Computed values

an independent-particle absorption spectrum (r2SCAN, shifted to HSE06's gap) predicts that Tl2SiF6 (space group No. 225) (gap: HSE06, wavelength: 589, thickness: 500) (remark: on HSE06's gap) has an absorption coefficient at 589 nm of 0.00 per μm, a limiting solar efficiency of a film 500 nm thick of 0.0 %, a refractive index at 589 nm of 1.66, a birefringence at 589 nm of 0.000 and a Abbe number of 41.0. Experimentally, Tl2SiF6 (Fm-3m) has a refractive index of 1.546 (powder, at 589 nm, grain immersion in white light).